Calculated properties

crystal  symmetry  observed  functional  result
K₂AsS₃  C2/m  -  r²SCAN  density ρ 2.23 g/cm³; energy above the convex hull of competing phases 23 meV/atom; energy of cohesion 3.18 eV/atom
V₃GaC₂  P6₃/mmc  -  r²SCAN  shear elastic modulus 151 GPa; Young's modulus of elasticity 368 GPa
Li₂SnGeS₄  I4̄2m  -  r²SCAN  formation enthalpy -0.9 eV/atom
SmCr₄Al₈  I4/mmm  -  r²SCAN  shear elastic modulus 85 GPa; Young's modulus of elasticity 198 GPa
Y₄AuGa₁₂  Im3̄m  -  r²SCAN  net spin moment 0.0 Bohr magnetons per atom
Fe₈Co (310)  I4/mmm  -  r²SCAN  γ_surf 2.6 J/m^2
Na₄TiO₄  P1̄  -  r²SCAN  density ρ 2.72 g/cm³; energy above the convex hull of competing phases -63 meV/atom; energy of cohesion 4.58 eV/atom
Ga₂TeS₂  I4₁md  -  r²SCAN+rVV10  net spin moment 0.0 Bohr magnetons per atom
Sr2BeO3  C2/c  -  HSE06  calculated minimum vertical gap between the valence and conduction bands 5.26 eV; calculated band gap in the presence of spin-orbit coupling 5.20 eV
AlAsO₄ (100)  I4̄  -  r²SCAN  E_vac − E_VBM 8.8 eV
HgWO4  C2/c  volume = 13.47 Å³/atom (295 K, diffraction)  r²SCAN  mean atomic volume 14 Å³ per atom
Fe3Ge  Pm-3m  -  PBEsol+DMFT at 600 K with a fixed double counting  DMFT magnetic-ion character of the band-edge states (lesser of the two edge values, 0 if there is no gap or a broad band defines it) 0.00 %; DMFT average long-lived local moment per Fe atom 1.73 μB